Computed values

According to PET-OMAD-S (machine-learned potential), TaNbRu2Cu4 intermetallic (#25) (-2% axial strain in the [001] direction) has a V/N of 13.4 Å³ per atom.

According to r2SCAN+D3(BJ), the copper indium iodide CuInI4 (#12) has a V/N of 33.5 Å³ per atom.

At the r2SCAN meta-GGA level, Pd5Au intermetallic (#123) shows a V/N of 15.4 Å³ per atom.

According to r2SCAN+SOC, MgCd2Sc6Ga3 intermetallic (#12) has a V/N of 20.2 Å³ per atom.

At the DFT-LDA level, tin(II) oxide (#186) shows a V/N of 17.6 Å³ per atom. In experiments on SnO (P4/nmm), the volume is 17.48 Å³/atom (diffraction).

According to DFT (PBEsol), indium mononitride has a V/N of 15.5 Å³ per atom. Measurements on it find a volume of 15.39 Å³/atom (diffraction).

According to DFT (PBEsol), Hf2Zn3Al3 intermetallic (#47) has a V/N of 16.0 Å³ per atom.

According to DFT (PBEsol), the magnesium zinc oxide MgZn2O3 (#164) has a V/N of 9.6 Å³ per atom.

According to PET-OMat-S+D3(BJ) (machine-learned potential), AgF2H (#166) (+2% isotropic strain within the (0001) plane) has a V/N of 14.6 Å³ per atom.

At the r2SCAN meta-GGA level, HgMg5STe5 (#25) (remark: doubtful: two programs disagree under PBEsol) shows a V/N of 31.8 Å³ per atom.

According to EAM (force field), Co6PtNi intermetallic (#12) has a V/N of 11.4 Å³ per atom.

At the SevenNet-l3i5 (machine-learned potential) level, VSn2 intermetallic (#70) shows a V/N of 20.6 Å³ per atom. As measured, it has a volume of 20.24 Å³/atom (diffraction).

According to DFT (PBEsol), HgN2 (C2/m) has a V/N of 25.6 Å³ per atom.

According to PBEsol+D3(BJ), the magnesium copper fluoride MgCu2F12 (#115) has a V/N of 12.5 Å³ per atom.

According to r2SCAN meta-GGA, Al3SiCP2N (Pm) (Pm order with 62% unlike pairs) has a V/N of 14.6 Å³ per atom.

At the r2SCAN+rVV10 level, the tantalum palladium telluride TaPdTe4 (#8) shows a V/N of 26.7 Å³ per atom.